At the PBEsol+D3(BJ) level, Ca2BiSb2 (Immm, orthorhombic) (biaxially strained by -1.2% in the (100) plane) shows a volume of 27.6 Å³/atom.
When Ru (P63/mmc) is measured, the volume is 13.57 Å³/atom (diffraction). According to LDA, hexagonal close-packed elemental ruthenium has a volume of 13.1 Å³/atom.
According to TPSS, ordered Hf0.5Zr0.5Mo (P4/mmm, tetragonal) has a volume of 18.2 Å³/atom.
According to r2SCAN, defect chalcopyrite cobalt thiogallate has a volume of 20.7 Å³/atom.
At the MACE-MPA-0 (machine-learned potential) level, AlPd3 (R-3m, rhombohedral) shows a volume of 15.0 Å³/atom.
According to r2SCAN+D3(BJ), HSbS2 (C2/m, monoclinic) has a volume of 21.0 Å³/atom.
Experimentally, ZrSi (Cmcm) has a volume of 17.49 Å³/atom (diffraction). According to PET-OMAD-S (machine-learned potential), zirconium monosilicide (F-43m, cubic) has a volume of 27.0 Å³/atom.
At the r2SCAN level, BaNiSi2 (R3m) shows a volume of 20.8 Å³/atom.
According to SevenNet-0+D3(BJ) (machine-learned potential), ordered Al2Ge0.5Si0.5O5 (Amm2, orthorhombic) has a volume of 9.7 Å³/atom.
According to SCAN+rVV10, In4SbP3 (Pm-3m) has a volume of 22.4 Å³/atom.
At the OFR2 level, MnRh2Al (Fm-3m) shows a volume of 13.3 Å³/atom.
At the SevenNet-l3i5 (machine-learned potential) level, ScAl4As5 (I-4) shows a volume of 24.6 Å³/atom.